- rhombohedral In2GaAlN4 (R3m): LDA electron band mass 0.10 m0
- tetragonal CaMoS2Cl (I-4m2), uniaxial strain ∥ [100]: +3%: LDA volume 23.0 A^3/atom
- MgZnPI, sheet, +1% uniaxial strain in its plane, at right angles to a shortest lattice vector: LDA (remark: doubtful) ionization potential 3.37 eV
- trigonal NbZr2W3N6 (P3m1): MACE-MPA-0 (machine-learned potential) bulk modulus 243 GPa
- CoNiCu (P3m1), -2.4% uniaxial strain along [11-20]: PBEsol D(E) averaged from about 0.2 eV below to about 0.2 eV above E_F 1.106 states/eV per atom, mean carrier speed at the Fermi energy 2.964 10⁵ m/s, spin polarization P close to the Fermi level -68.39 %, maximum local spin moment 1.631 μ_B
- hexagonal Co4C2AsCl (P-6m2): LDA D(E) averaged from about 0.2 eV below to about 0.2 eV above E_F 0.449 states/eV per atom
- GaAlP2 (R3m), +3.6% shear strain between [0001] and [1-100]: PBEsol electron band mass 0.27 m0
- trigonal LaLuO3 (P3m1): PBE (remark: doubtful) hole eff. mass (directional harmonic avg.) 2.155 m0
- hexagonal CoCu (P-6m2), uniaxial strain ∥ [11-20]: -1.6%: PET-OMat-S (machine-learned potential) volume 11.3 A^3/atom
- BaMnSO2 (P4/mmm): PBE (remark: doubtful: it includes the strain energy of another functional's geometry) formation energy per atom -1.47 eV/atom
- SbNbO4 (P21/c), started as P21/c: r2SCAN static ε_r 29.5
- face-centered cubic Ti: PW91 volume 17.3 A^3/atom; vs experimental value: Ti (P63/mmc): volume = 17.64 Å³/atom (diffraction)
- orthorhombic GeSc2Se2Te2 (Imm2): PBE (remark: doubtful: it includes the strain energy of another functional's geometry) formation energy per atom -0.97 eV/atom
- cubic Zr5SiN8 (F-43m): PET-OMAD-S (machine-learned potential) VRH shear modulus G 102.8 GPa, E_Hill 266.9 GPa, elastic modulus C11 339.0 GPa, elastic modulus C12 160.4 GPa, elastic modulus C44 113.0 GPa, Hill-averaged Poisson ratio 0.298
- trigonal TaSi2CGe2 (P3m1): PBEsol (remark: doubtful: the cell's symmetry or starting geometry may have kept it from a lower structure) D(E) averaged from about 0.2 eV below to about 0.2 eV above E_F 0.347 states/eV per atom
- HfZrVN3 (Imm2), -2% biaxial strain in the (001) plane: PBE magnetic moment 0.22 Bohr magnetons per atom
- Au4C3 (R-3m): PBEsol volume 14.1 A^3/atom
- orthorhombic TiWO5 (Amm2), ε_biax = -1.2% in the (001) plane: vdW-DF-C09 volume 12.7 A^3/atom
- HfZrMo4 (F-43m), at 10 GPa: MACE-MPA-0 (machine-learned potential) lowest zone-centre optic mode frequency (negative when imaginary) 120.0 1/cm
- orthorhombic Pb2ZrTiO6 (Amm2): HSE06 theoretical band gap E_g 3.66 eV
- HfZr3S8 (I-42m), at 1.5 GPa: PBE electron band mass 0.26 m0
- tetragonal SrZnTaO4 (I4mm), using the SrZnRuO4 cell parameters: PBEsol avg. NN distance r_NN 1.938 angstrom, average distance from the Ta site to its 6 nearest neighbors 1.956 angstrom
- orthorhombic Co2P, (100) plane strained biaxially by +2.4%, remaining dimensions unchanged: PBEsol avg. NN distance r_NN 2.201 angstrom, shortest Co–neighbor distance in the first coordination shell 2.172 angstrom, longest Co bond length in the first coordination shell 2.908 angstrom
- VNbS2Se2 (P-6m2), at 1.5 GPa: WC theoretical band gap E_g 0.00 eV